With r2SCAN+rVV10, from the optical spectrum, we obtain for RaAc2Te3S3 (Pmmn) a Drude plasma energy ħω_p of 4.98 eV.

Calculations on monoclinic Ge5Te4I2 (C2) with vdW-DF-cx yield a mean atomic volume of 28.8 Å3/atom.

With r2SCAN+rVV10, we obtain for orthorhombic ThTe5 (Cmcm) a mass per unit volume of 7.40 g/cm3, a decomposition energy (negative if stable) of 103 meV/atom, a cohesive energy per atom of 3.80 eV/atom and a Fermi-level density of states of 0.48 per eV per atom.

With r2SCAN, we obtain for LiMgOsH6 (P-4m2) a mass per unit volume of 5.08 g/cm3, a decomposition energy (negative if stable) of 174 meV/atom, a cohesive energy per atom of 3.01 eV/atom and a Fermi-level density of states of 0.19 per eV per atom.

With optB86b-vdW, we obtain for orthorhombic SnBrF (Cmcm) a mass per unit volume of 4.78 g/cm3 and a decomposition energy (negative if stable) of 31 meV/atom.

With r2SCAN, we obtain for cubic InSr3 (Fm-3m) a magnetic moment of 0.00 μ_B/atom.

With r2SCAN, we obtain for Ta2V3Ga (Cmcm) a mass per unit volume of 10.84 g/cm3, a decomposition energy (negative if stable) of 30 meV/atom, a cohesive energy per atom of 5.66 eV/atom and a Fermi-level density of states of 0.77 per eV per atom.

With HSE06, we obtain for orthorhombic AuLaOF2 (Pnma) a theoretical smallest valence-to-conduction band separation at the same k-point of 4.10 eV.

With r2SCAN+rVV10, we obtain for monoclinic TiKPSe5 (C2/m) an enthalpy of formation of -0.89 eV/atom.

With a learned potential, harmonic, on a structure that the potential relaxed and DFT didn't, we obtain for CsCaLaTe3 (Cmcm) (element: Cs) a lowest Γ-point optical phonon frequency from a machine-learned potential (negative if imaginary) of 23 cm⁻¹, a highest Γ-point phonon frequency without LO-TO splitting (machine-learning potential) of 246 cm⁻¹, a lowest cell-doubling zone-boundary phonon frequency (MLIP, imaginary modes shown as negative) of 13 cm⁻¹, an imaginary soft-mode frequency from an ML potential (most negative value, 0 if none) of 0 cm⁻¹, a phonon ω_max (MLIP) of 248 cm⁻¹ and a mean phonon frequency ⟨ω⟩ (MLIP) of 97 cm⁻¹.

Calculations on tetragonal ZnNbTi2C (P4/mmm) with PBE yield a mass per unit volume of 5.95 g/cm3, a decomposition energy (negative if stable) of 72 meV/atom, a cohesive energy per atom of 5.70 eV/atom and a Fermi-level density of states of 0.84 per eV per atom.

Experimentally, NdZn (Pm-3m) has a volume of 24.45 Å³/atom (diffraction). With r2SCAN, we obtain for NdZn (Pm-3m) a mean atomic volume of 24.7 Å3/atom.